Simulation summary

Formula & Symmetry & System & Functional & Remark & Result & lab value \\
\hline
LaAgF4 & P4/mmm & - & LDA & - & theoretical electronic band gap 2.44 eV & - \\
ordered ZrPTe₀.₅Se₀.₅ & Imm2 & - & MS2 & doubtful: it includes the strain energy of another functional's geometry & enthalpy of formation -1.09 eV per atom & - \\
InAl3N2As2 & P3m1 & at 20 GPa & r2SCAN & - & dilatation ΔV/V -13.51 % & - \\
MoWSi₃C₅ & R3m & - & r2SCAN & - & lowest ω_opt(Γ) (< 0 if imaginary) 64.04 cm-1 & - \\
Ga₂CaO₄ & Fd-3m & - & PET-OMAD-S (machine-learned potential) & - & volume 11.7 A^3/atom & Ga2CaO4 (P21/c): volume = 13.29 Å³/atom (diffraction) \\
8H-ZnS & - & - & MACE-MPA-0 (machine-learned potential) & - & volume 20.2 A^3/atom & volume = 19.71 Å³/atom (8-layer polytype, diffraction) \\
Sc₂Te & P6₃mc & - & r2SCAN & without LO-TO splitting & highest-frequency Γ mode without LO–TO splitting 242 cm-1 & - \\
HfZr₂S₂Se₄ & P3m1 & - & LDA & - & volume 22.7 A^3/atom & - \\